* antiperovskite Er₃InC: HSE06 hybrid DFT (remark: not the ground state) magnetic moment per atom 1.81 Bohr magnetons per atom
* Ti₂AlN (R3̄m): DFT (PBEsol) phonon contribution to the basal-plane electrical resistivity at 300 K 21.58 micro-ohm cm, phonon-limited resistivity along the c axis at 300 K 20.75 micro-ohm cm, λep 0.287, electron mean free path at 300 K 8.599 nm; vs experiment: Ti2AlN (211 MAX phase, P63/mmc): resistivity 34.3 μΩ cm (300 K, sample b, residual resistivity ratio 2.8); Ti2AlN (P63/mmc): resistivity 39 μΩ cm (295 K)
* V₂CGe (R3m): SG4 formation energy from the elements -0.59 eV atom⁻¹
* W₂IrPt (Pmmm): DFT-LDA volume 14.6 Å3/atom
* K2ThBr6 (P-31m), +2% uniaxial strain along [11-20], other dimensions held: r²SCAN+D3(BJ) (remark: without LO-TO splitting) ω_max(Γ) 177 cm⁻¹
* HfSe₂ (I4̄2d): DD-r²SCANH calculated VBM–CBM gap 3.22 eV; vs experiment: HfSe2 (P-3m1): band gap 1.13 eV (n-type)
* CuC₂N₃ (Cmcm), +2% biaxial strain in the (010) plane, other dimensions held: DFT-LDA (remark: doubtful: it relaxed to a cell whose proportions differ from the given one's by over 8%; without LO-TO splitting) ω_max(Γ) 2404 cm⁻¹; vs experiment: unstrained CuC2N3 (Cmcm): highest zone-centre phonon 2294 cm⁻¹ (powder, Raman and infrared spectroscopy)
* BaSr2CdTe4 (P2/m): rMS-RPBEl calculated Eg^dir 0.964 eV
* Ni3InC (Pm-3m): HSE06 hybrid DFT formation energy from the elements -0.09 eV atom⁻¹
* CsLaSeTe (R3m): r2SCAN meta-GGA formation energy from the elements -1.93 eV atom⁻¹
* LiTiRhSi (F-43m): DD-RSH-CAM calculated VBM–CBM gap 1.68 eV
* KNa₂Ag₃SbP (R3m): rev-vdW-DF2 average electron effective mass 0.22 m₀
* Sr₄ZnIn (P4/mmm): optB88-vdW average DOS within approximately ±0.2 eV of the Fermi level 0.798 states/eV per atom
* Pb₃CdSnS₅ (R3m), +0.5% uniaxial strain along [0001]: r2SCAN meta-GGA (remark: without LO-TO splitting) ω_max(Γ) 246 cm⁻¹
* TiVSi2 (P2/m): DFT (PBEsol) bulk modulus 157 GPa
* RbNaAuAs (Ama2): r²SCAN+D4 hole conductivity effective mass (directional harmonic mean) 0.798 m₀
* γ′-Co₄N, +1.5% biaxial strain in the (111) plane: DFT (PBEsol) average DOS within approximately ±0.2 eV of the Fermi level 1.331 states/eV per atom, spin polarization near the Fermi level -79.24 %, highest spin magnetic moment among all atomic sites 1.936 μB, strain energy Es 4.943 meV per atom, mean in-plane stress (negative in compression) 5.224 GPa; vs experiment: Co4N (Pm-3m): ordered moment 1.48 μB (film, for Co, 300 K, XMCD)
* Sc₂In₃AlN₆ (Cmmm): HSE06 hybrid DFT calculated VBM–CBM gap 1.82 eV
* MgLaCuP2 (P3m1), -0.8% biaxial strain in the (11-20) plane: r2SCAN meta-GGA volume 20.4 Å3/atom
* Ca2HfZrAs4 (P2/m), on the lattice of Ca2HfZrP4: DFT (PBEsol) (remark: without LO-TO splitting) ω_max(Γ) 282 cm⁻¹
* ScAs3Se4Te2 (Cm), on the lattice of ScSb3Se4Te2: rVV10 (remark: without LO-TO splitting) ω_max(Γ) 240 cm⁻¹
* BaTl₂Te₄ (Cccm): r2SCAN meta-GGA volume 39.7 Å3/atom
* InAl₂As₃ (Imm2), at 1 GPa: PBEsol0 calculated VBM–CBM gap 2.55 eV
* In₃Ga₂Al₂N₇ (I4̄m2): HSE06 hybrid DFT calculated VBM–CBM gap 1.86 eV